DFT results

1. 1T-PdSe2 [P-3m1]: LAK (remark: doubtful: it relaxed to a cell whose proportions differ from the given one's by over 8%) cell volume per atom 23 A^3/atom; vs experiment: PdSe2 (Pbca): volume 21.20 Å³/atom (diffraction)
2. TiWMoCo [Imm2], +1% uniaxial strain along [010]: LDA electronic density of states near the Fermi level (within about 0.2 eV) 1.214 states/eV per atom, average Fermi velocity 2.829 10⁵ m/s, spin polarization ratio near the Fermi energy 0.37 %, largest atomic spin magnetic moment 0.293 μB
3. AsLu2Te [No. 194]: r²SCAN cell volume per atom 25 A^3/atom
4. Co3Mn4Pd [No. 123]: HSE06 total magnetic moment per atom 2.5 μ_B/atom
5. Hg2Mg2S3Te [No. 47]: r²SCAN calculated VBM–CBM gap 0.0 eV
6. Se5TeTi2Zr [No. 156]: rev-vdW-DF2 cell volume per atom 24 A^3/atom
7. Cu2Se2TeZr [No. 44]: LDA (remark: doubtful: it includes the strain energy of another functional's geometry) ΔHf -0.4 eV atom⁻¹
8. LaFBr2 [P63/mmc]: SevenNet-l3i5+D3(BJ) (machine-learned potential) ΔHf -3.0 eV atom⁻¹
9. Ac2MnO4 [No. 139]: r²SCAN (remark: doubtful) ΔHf -3.1 eV atom⁻¹
10. CoIr2W [No. 40]: SCAN (remark: doubtful: it includes the strain energy of another functional's geometry) relative energy E_rel (reference: Amm2 structure) 11.14 meV atom⁻¹
11. AgHgF5 [Immm]: WC electronic density of states near the Fermi level (within about 0.2 eV) 0.383 states/eV per atom
12. Hf4MgN2Te [No. 187]: AM05 electronic density of states near the Fermi level (within about 0.2 eV) 0.470 states/eV per atom
13. C8H22N2O20 [No. 2]: DSH calculated Eg (direct) 7.882 eV; vs experiment: optical gap 4.01 eV
14. Sc3Hf2TiIr6 [Cmmm]: LDA+SOC electronic density of states near the Fermi level (within about 0.4 eV) 0.590 states/eV per atom
15. C5Cl3MnO5Sn [No. 14], +2% biaxial strain in the (001) plane: rVV10 strain energy per atom 0.969 meV atom⁻¹, average in-plane stress (tensile positive) 0.373 GPa
16. Al5Ru2Ta [No. 139], at 6 GPa: r²SCAN bulk modulus B0 178 GPa
17. MoSeTe, free-standing 2D crystal: PBEsol mh* (harmonic average over directions) 0.849 mₑ, average in-plane Young's modulus Y2D 100.9 N/m
18. GeSe3 [P21/m], +1.6% biaxial strain in the (001) plane: r2SCAN+rVV10 maximum first-shell bond length around germanium 3.163 Å
19. C14H8Te2 [P21/c]: HLE17 calculated VBM–CBM gap 2.2 eV
20. Hg2PbSeTe2 [No. 156]: r²SCAN calculated Eg (direct) 0.392 eV
21. Al2Fe6O [No. 225], spins parallel: SOGGA largest atomic spin magnetic moment 1.331 μB
22. HgAt2 [I-42d]: LDA wavenumber of the lowest-lying optical phonon at the Brillouin zone centre (negative if imaginary) 19.59 1/cm
23. AlO6RuSr2 [No. 225], +2% biaxial strain in the (001) plane: BEEF-vdW (remark: not the ground state) electronic density of states near the Fermi level (within about 0.2 eV) 0.126 states/eV per atom, spin polarization ratio near the Fermi energy 26.74 %, largest atomic spin magnetic moment 1.867 μB, strain energy per atom 7.573 meV atom⁻¹, average in-plane stress (tensile positive) 5.194 GPa
24. Ge2NbPd3 [No. 194]: PBEsol (remark: doubtful: two programs disagree under PBEsol) 589 nm refractive index 3.284, extinction coefficient at 589 nm 2.533